Computed values

aluminum orthoarsenate (I$\bar{4}$) (biaxial ε$_∥$ = +2%, (001) plane) was studied in CHGNet 0.3.0 (machine-learned potential), where its volume equals 17.3 Å³ per atom. In the lab, unstrained AlAsO4 (P3121) shows a volume of 13.68 Å³/atom (diffraction).
Within HSEsol+SOC, PbSnSSe (P2/m) (biaxial ε$_∥$ = +1.6%, (010) plane) is found to have a volume of 26.3 Å³ per atom.
Ru$_3$Ir (Pmm2) was studied in MS2, where its volume equals 13.6 Å³ per atom.
Within SCAN+rVV10, La$_4$Au$_2$Zn$_3$Ag$_3$ (Fmm2) is found to have a volume of 23.2 Å³ per atom.
ZrWAlC (P$\bar{3}$m1) was studied in PBEsol, where its volume equals 14.9 Å³ per atom.
Within PBEsol, NbGaCl6 (R-3) is found to have a volume of 26.2 Å³ per atom.
NaAuH2 (R-3m) was studied in LDA (remark: doubtful: it relaxed to a cell whose proportions differ from the given one's by over 8%), where its volume equals 12.5 Å³ per atom.
Within PBEsol, W3ZnCd2Al6 (Fmmm) (remark: doubtful: it relaxed to a cell whose proportions differ from the given one's by over 8%) is found to have a volume of 15.6 Å³ per atom.
TaNbVN$_3$ (Cm) was studied in PET-OMAD-S (machine-learned potential), where its volume equals 10.0 Å³ per atom.
Within PBEsol, zinc germanium dinitride (R$\bar{3}$m) (biaxial ε$_∥$ = +2%, (10$\bar{1}$0) plane) is found to have a volume of 9.8 Å³ per atom. As measured, unstrained ZnGeN2 (Pna21) has a volume of 11.40 Å³/atom (diffraction).
CoGa$_2$ (P4/mmm) (biaxial ε$_∥$ = +2%, (110) plane) was studied in rev-vdW-DF2, where its volume equals 15.1 Å³ per atom.
Cr$_2$MoVN$_4$ (P3m1) (biaxial ε$_∥$ = +1.6%, (0001) plane) was studied in MACE-MPA-0 (machine-learned potential), where its volume equals 9.1 Å³ per atom.